| Compound | Symmetry | Case | lab value | Functional | Remark | Result |
|---|---|---|---|---|---|---|
| PdAu3In2 (100) | #12 | 11.9 Å film | - | DFT-HSE06 | - | E_vac − EF 4.38 eV |
| ordered MgS0.8Se0.2 (100) | #139 | 5.6 Å film | - | DFT-r2SCAN | - | calculated bandgap 0.51 eV |
| RuPdGeSi | #31 | substitutional Zn impurity at the Si site, 1 in 8 | - | TPSS | doubtful: it includes the strain energy of another functional's geometry | ΔE_sub 1.44 eV |
| Ga6Te3SeS2 | #8 | substitutional Al impurity at the Ga site (site 4 of 6), 1 in 18 | - | r2SCAN+SOC | doubtful: it includes the strain energy of another functional's geometry | ΔE_sub -0.12 eV |
| Sr3V2O8 | R-3m | Ga substituting for V, 1 in 4 | undoped Sr3V2O8 (R-3m): band gap 3.75 eV (powder, UV-vis diffuse reflectance) | DSH | - | calculated largest spacing between adjacent energy levels near the Fermi level 2.852 eV; calculated energy of the lowest unoccupied state relative to the highest occupied state 0.000 eV; cell spin magnetic moment 2 μ_B; largest atomic spin magnetic moment 0.549 μ_B |
| PtAg5 | P4/mmm | - | - | rev-vdW-DF2 | - | N(E) within ~0.2 eV of EF 0.347 states/eV per atom |
| Fe9Pt2Ni | P4/mmm | - | - | DFT-r2SCAN | - | N(E) within ~0.4 eV of EF 0.780 states/eV per atom; spin polarisation near the Fermi level -67.66 %; largest atomic spin magnetic moment 2.993 μ_B |
| ordered InSbSe1.5Te1.5 | #1 | - | - | HISS | - | calculated bandgap 0.00 eV |